DFT results

Experimentally, K2OsO2(OH)4 (I4/mmm) has a volume of 11.30 Å³/atom (173 K, diffraction). r2SCAN+rVV10 gives K2OsO2(OH)4 in I4/mmm an average volume per atom of 10 A^3/atom.